Compound; Space group; Case; Theory; Remark; Result; experimental value
SiGe; P-3m1; substitutional Bi on the Ge site (Bi_Ge) (next to 4 Si), 1 in 16; DFT-PBEsol; -; "unit cell dimension a 3.962 Å; cell length c 12.89 Å; mean dopant–neighbour distance over the 4 closest atoms 2.641 Å; relative change in volume per atom 2.330 %"; -
monoclinic NiWO4; -; -; DFT-PBEsol; -; V/N 10 Å³/atom; volume = 10.65 Å³/atom (diffraction)
In3Al2GaP3As3; Cm; -; DFT-PBEsol; -; K0 68 GPa; -
ferroelectric LiNbO3(11-20) surface; R3c; 10.1 Å film; DFT-PBEsol; -; ionisation energy 6.9 eV; -
AuSb2; Pa-3; substitutional Pb on the Sb site (Pb_Sb), 1 in 16; DFT-PBEsol; -; density of states within about 0.4 eV of the Fermi energy 0.442 states/eV per atom; -
AlVC2; P3m1; -; DFT-PBE; -; "unit cell dimension a 3.379 Å; cell length c 9.224 Å; D_calc 3.711 g/cm3; mean nearest-neighbor separation 1.939 Å; minimum interatomic distance 1.843 Å"; -
Lu2AlGaO6; R3; -; DFT-PBE; -; K0 143 GPa; -
cubic Laves phase SrPt2; -; neutral Pt vacancy defect (Vac_Pt), 24-atom cell, Pt-rich; SCAN; doubtful: it includes the strain energy of another functional's geometry; ΔEf 2.3 eV; -
Nb2SSe3; P-6m2; neutral S-on-Se antisite (site 1 of 3), 36-atom cell; GFN1-xTB (tight binding); -; density of states within about 0.4 eV of the Fermi energy 1.064 states/eV per atom; -
Ga5Sb4Bi(11-20) surface; R3m; 4.4 Å film; DFT-PBE; -; electron affinity 3.9 eV; -
LaAu2Si2; I4/mmm; under -1% of biaxial strain in the (001) plane; DFT-PBEsol; -; "unit cell dimension a 4.275 Å; cell length c 10.31 Å"; unstrained LaAu2Si2 (I4/mmm): a = 4.337, c = 10.18 Å (diffraction)
Si2CGe; P3m1; N substituting for C (site 3 of 4), 1 in 12; PET-MAD-S 1.6 (machine-learned potential); -; ΔE_sub -0.1 eV; -
Cs2PtH3F3; Fmm2; (110) surface, 6.2 Å film; DFT (r2SCAN); -; electron affinity 2.5 eV; -
2H-NbS2; -; 2D form, 4 layers; DFT (r2SCAN); -; electron work function 6.2 eV; -
TaNiAl2(100) surface; I-4m2; 7.5 Å film; DFT (LDA); -; density of states within about 0.2 eV of the Fermi energy 0.772 states/eV per atom; -
Pt2Ga3(0001) surface; P-3m1; 5.2 Å film; DFT-PBE; doubtful: it includes the strain energy of another functional's geometry; surface energy σ 1.0 J/m2; -
HfSnO4; P21/m; -; PET-OMAD-S+D3(BJ) (machine-learned potential); -; V/N 11 Å³/atom; -
NaZnAs; P4/nmm; neutral Na-on-As antisite (Na_As), under +2.25% of biaxial strain in the (001) plane, 24-atom cell, from the pure elements; DFT (LDA); doubtful: it includes the strain energy of another functional's geometry; ΔEf 2.5 eV; -
4H-SnS2; -; 2D form, 3 layers; HSE06@PBE; -; calculated Eg 2.2 eV; bulk SnS2 (4-layer polytype, P63mc): band gap = 2.22 eV (optical absorption)
L12 FeNi3; Pm-3m; -; MEAM (force field); -; K0 184 GPa; -
WHfS2Se2; P3m1; neutral S-on-Se antisite (S_Se) (next to 3 W), 24-atom cell, from the pure elements; MACE-MPA-0 (machine-learned potential); doubtful: it includes the strain energy of another functional's geometry; ΔEf -0.2 eV; -
GaPb2Sn2(100) surface; P2/c; 18.3 Å film; DFT (LDA); -; electron work function 4.0 eV; -
Ba2ZrRuO6; Fm-3m; -; DFT-PBEsol; -; E_form -2.7 eV/atom; -
In4AlGaP6; P1; -; PBE+D4; doubtful: it includes the strain energy of another functional's geometry; In2GaP3–In2AlP3 mixing energy (Cm endmembers as reference) 0.573 meV/atom; -